DFT results

## lithium chromium sulfide LiCrS2 [P-3m1, No. 164]
DFT (LDA) results
remark: not the ground state
max. atomic spin moment m_s: 2.572 μ_B
observed: ordered moment = 2.26 μB (powder, for Cr, neutron diffraction)

## In2NAs [P3m1, No. 156], biaxially strained by -1.5% in the (10-10) plane
PET-OMAD-S (machine-learned potential) results
mean atomic volume: 21.0 A^3/atom

## InGaNSb [P3m1, No. 156], -3% (0001) biaxial strain, out-of-plane dimension fixed
MACE-MPA-0 (machine-learned potential) results
strain energy: 15.11 meV/atom
⟨σ_∥⟩ (tension positive): -3.784 GPa

## Sn2CGe [R3m, No. 160], uniaxial [1-100] strain of +1%
DFT (LDA) results
mean atomic volume: 21.9 A^3/atom

## AlB2N2As [Cm]
PW91 results
remark: doubtful: it includes the strain energy of another functional's geometry
enthalpy of formation: -0.66 eV/atom

## gallium aluminum nitride GaAl2N3 [Immm, No. 71]
SevenNet-l3i5 (machine-learned potential) results
mean atomic volume: 8.8 A^3/atom

## AlN [Fm-3m]
PW91 results
speed of sound (shear waves, polycrystal): 7.304 km s⁻¹
θ_D^el: 1176 K
observed: AlN (P63mc): transverse speed of sound = 6.27 km/s (typical polycrystalline ceramic, density 3.23 g/cm3), Debye temperature = 1150 K (298 K)

## wurtzite ZnO [P63mc], -0.75% uniaxial strain along [11-20]
PET-OMat-S+D3(BJ) (machine-learned potential) results
mean atomic volume: 12.1 A^3/atom
observed: unstrained ZnO (P63mc): volume = 11.90 Å³/atom (293 K, diffraction)